Computed values

Zn4TeS3 in I-42m was studied in HSE06, where its calculated lowest direct bandgap equals 2.74 eV.
Bi4Te5S in R-3m was studied in HSE06, where its calculated lowest direct bandgap equals 0.70 eV.
Cs2LaReN4 in Pmn21 was studied in r2SCAN, where its calculated lowest direct bandgap equals 2.44 eV.
RhSiSe in No. 61 was studied in HSE06, where its calculated lowest direct bandgap equals 1.28 eV.
Within B3LYP, TaIn₃Se₄ in No. 217 is found to have a calculated lowest direct bandgap of 3.20 eV, a calculated band gap with SOC of 2.89 eV, a crystal density of 5.09 g/cm³ and an energy relative to competing phases of 11 meV atom⁻¹.
Be₂Li₄P₂Se in No. 164 was studied in HSE06+D3, where its calculated lowest direct bandgap equals 3.50 eV, its calculated band gap with SOC equals 1.90 eV, its crystal density equals 2.56 g/cm³ and its energy relative to competing phases equals 73 meV atom⁻¹.
Within HSE06, NaAsTeO6 in P321 is found to have a calculated lowest direct bandgap of 3.14 eV.
Within HSE06, PHF₄ (tetrafluorophosphorane) in No. 63 is found to have a calculated lowest direct bandgap of 10.03 eV.
Within HSE06, Ca₄O₂F₆ in No. 65 is found to have a calculated lowest direct bandgap of 4.45 eV.
Cs₅GeSbAs₂ in No. 62 was studied in HSE06, where its calculated lowest direct bandgap equals 1.27 eV, its crystal density equals 4.40 g/cm³ and its energy relative to competing phases equals -1 meV atom⁻¹.
Al₄CdP₄S in No. 82 was studied in r2SCAN, where its calculated lowest direct bandgap equals 2.38 eV.
Within HSE06, GeAs (germanium monoarsenide) in No. 160 is found to have a calculated lowest direct bandgap of 0.91 eV. In the lab, GeAs (monoclinic layered, C2/m) shows a band gap of 0.8 eV (single crystal, 77 K, scanning tunnelling spectroscopy).
Within r²SCAN+U, V₄Nb₅O₁₂ in No. 31 is found to have a calculated lowest direct bandgap of 1.17 eV.
Within HSE06, SnRu₄Hf₂Ge in No. 166 is found to have a calculated lowest direct bandgap of 0.42 eV and a calculated band gap with SOC of 0.38 eV.
Within HSE06, BP (boron monophosphide) in No. 194 is found to have a calculated lowest direct bandgap of 1.29 eV. In experiments on BP (F-43m), the smallest direct gap is 4.25 eV (film, photo- and electroreflectance).
Be2B3C2N7 in Cm was studied in HSE06, where its calculated lowest direct bandgap equals 3.84 eV.